First-principles data

With LDA, we obtain for Pb2HfNbO6 [P4/mmm] (remark: doubtful: it includes the strain energy of another functional's geometry) an enthalpy of formation of -2.67 eV atom⁻¹. With MACE-MPA-0 (machine-learned potential), we obtain for Fe2HfSi2 [Pbcm] (-3% biaxial strain in the (100) plane) a strain energy per atom of 30.73 meV atom⁻¹ and an average in-plane stress (tensile positive) of -13.77 GPa. With B3LYP, we obtain for layered hexagonal AlN [P63/mmc] (+2.4% uniaxial strain along [0001], other dimensions held) a calculated bandgap energy of 4.90 eV. Experimentally, unstrained AlN (wurtzite, P63mc) has a band gap of 6.28 eV (300 K). With r²SCAN, we obtain for ScTe [#194] (uniaxial strain ε = +3% along [0001]) a volume of 25.7 Å3/atom. Experiment gives unstrained ScTe (P63/mmc) a volume of 24.71 Å³/atom (293 K, diffraction). With GFN1-xTB (tight binding), we obtain for WZ InAs an elastic stiffness constant C44 of 11.50 GPa, a νH of 0.374, a Vickers hardness predicted by an empirical model of 2.198 GPa, a longitudinal sound speed in the polycrystalline material of 3.592 km s⁻¹, a shear sound speed (polycrystalline) of 1.611 km s⁻¹ and a Debye temperature (elastic) of 178.0 K. In experiments on InAs (F-43m), the Poisson's ratio is 0.282 (isotropic average of measured elastic constants), the longitudinal speed of sound is 4.35 km/s and the transverse speed of sound is 2.35 km/s. In experiments on InAs (sphalerite, F-43m), the Vickers hardness is 3.3 GPa. In experiments on InAs (zincblende, F-43m), the Debye temperature is 251 K (calorimetric, low-temperature limit). With LDA, we obtain for PbSiCSn [P3m1] a volume of 19.8 Å3/atom. Calculations on CdMnTe2 [#65] ((100) plane strained biaxially by -1%) with PBE+rVV10L+U yield a net spin moment of 0.00 μB per atom. Calculations on KCdSb [#129] (uniaxial strain ε = -0.75% along [110]) with r²SCAN yield a strain averaged over the two transverse directions of 0.217 %. Calculations on Hg2O [#224] with GGA-PBEsol (remark: doubtful) yield a density of electronic states g(E) within roughly 0.2 eV on either side of the Fermi level of 0.216 states/eV per atom. With TPSS, we obtain for TaNb2CO2 [#8] a density of electronic states g(E) within roughly 0.2 eV on either side of the Fermi level of 0.524 states/eV per atom. Calculations on Mg3P2 [#224] with GW (G0W0 from PBE) yield a calculated minimum direct band gap of 1.835 eV. In experiments on Mg3P2 (Ia-3), the band gap is 1.6 eV (approximate value). Calculations on 2H-Si0.5Ge0.5 ((0001) plane strained biaxially by +2.4%) with LDA yield a volume of 21.4 Å3/atom. Calculations on Mn2Fe3Co3 [#25] (uniaxial strain ε = +2.4% along [100]) with MEAM (force field) yield a strain energy per atom of 2.875 meV atom⁻¹ and a uniaxial tensile stress (negative in compression) of 2.772 GPa. With GGA-PBEsol, we obtain for FeAl2O4 [Fd-3m] (+1.5% biaxial strain in the (001) plane) a ρ of 4.252 g/cm³, an average nearest-neighbor distance ⟨dNN⟩ of 1.919 Å, a shortest Fe–neighbor distance in the first coordination shell of 1.976 Å, a longest Fe bond length in the first coordination shell of 1.976 Å and an ε⊥ (normal to the (001) plane) of -1.851 %. In the lab, unstrained FeAl2O4 (cubic, Fd-3m) shows a density of 4.3 g/cm³ (298 K). Calculations on ordered Sr0.5Ca0.5TiO3 [#99] with GGA-PBEsol yield a volume of 11.7 Å3/atom. Calculations on Si8C7Ge [#6] with LDA yield a calculated bandgap energy of 0.00 eV.